| Formula | Space group | Case | Functional | Remark | Result | experimental value |
|---|---|---|---|---|---|---|
| NaTcO3 | #62 | - | DFT (PBEsol) | - | net magnetization 0.00 μB per atom | - |
| Na3VOS3 | #36 | - | DFT (PBE) | - | calculated E_gap 1.91 eV | - |
| CsNiO2 | #15 | element: Ni | PBEsol+U+V | - | average U value from linear response theory 8.94 eV; average metal–ligand intersite Hubbard V from linear response 1.23 eV; d-projected weight at the valence-band maximum (VBM) within PBEsol+U+V 5 % | - |
| CeEu2AuO6 | #2 | - | r2SCAN meta-GGA | - | E_f -2.70 eV per atom | - |
| rubidium auride (RbAu) | #221 | - | r2SCAN meta-GGA | - | r2SCAN high-frequency relative permittivity 5.56 | - |
| NaCuTe | P4/nmm | - | r2SCAN+rVV10 | - | ρ_calc 5.36 g/cm³; energy relative to competing phases 28 meV atom⁻¹; cohesive energy 3.15 eV per atom | - |
| potassium peroxide (K2O2) | #64 | - | HSE06 hybrid DFT | - | calculated E_gap 3.96 eV | - |
| Ca4VO5 | #166 | - | r2SCAN+U | - | ρ_calc 3.76 g/cm³; energy relative to competing phases 19 meV atom⁻¹ | - |
| RbBrCl2 | #205 | - | r2SCAN meta-GGA | - | cell volume per atom 34.0 Å3/atom | - |
| Y2Fe2Ni15 | #166 | - | DFT (PBE) | - | net magnetization 0.63 μB per atom | - |
| NaMnCl3 | I-4 | - | a study of an altermagnet's splitting in HSE06 (with r2SCAN+U's k-mesh correction) | from a coarse k-mesh | mean AM spin splitting at the HSE06 level 0.072 eV | - |
| ZrCu2Cd | Fm-3m | - | r2SCAN meta-GGA | - | net magnetization 0.00 μB per atom | - |
| ZnSc2Se4 | Fd-3m | - | HSE06+D3 | - | calculated E_gap 0.93 eV | band gap 1.33 eV (powder, band-to-band photoluminescence peak) |
| YSn | #63 | - | r2SCAN meta-GGA | - | cell volume per atom 27.5 Å3/atom | - |
| Rb2FeF4 | #139 | - | r2SCAN+U | - | E_f -2.83 eV per atom | - |
| Zr5Nb9C4 | #99 | - | r2SCAN meta-GGA | - | E_f -0.41 eV per atom | - |